DFT results

Calculations on an Al_{Cr} center in rutile-type CrO2 (1 of 8 replaced) with SCAN yield a N(E) within ~0.4 eV of EF of 0.263 states/eV per atom, a spin polarization near the Fermi level of 99.79 %, a cell spin magnetic moment of 13 Bohr magnetons and a highest spin magnetic moment among all atomic sites of 2.213 Bohr magnetons.
With PBEsol, we obtain for the (101) surface of Nd2O2Te in I4/mmm (3.8 Å film) an ionization potential of 3.03 eV.
With PET-OMat-S (machine-learned potential), we obtain for Zn2In2Se3S in P4/mmm a compression modulus of 61 GPa.
Calculations on a sheet of O4 Pb3 Sn1 in I4mm (2 layers thick) with HSE06@PBE (remark: doubtful) yield an electron affinity of 1.85 eV.
Calculations on the Ga1 In1 O3(0001) surface in R-3 (19.1 Å thick film) with PBE+D3(BJ) yield an ionization potential of 6.21 eV.
Calculations on CdCr2S4 thiospinel with LDA yield a highest spin magnetic moment among all atomic sites of 2.725 Bohr magnetons. In experiments on it, the ordered moment is 3 μB (normal cubic spinel, single crystal, for Cr, 2 K, SQUID magnetometry).
With PBEsol, we obtain for Cu2GaAlO4 in P-3m1 a volume per atom of 10.4 Å3/atom.
With SCAN, we obtain for K1 O3 Rb1 Sn2 in R-3m an electron effective mass m* of 0.30 m_0.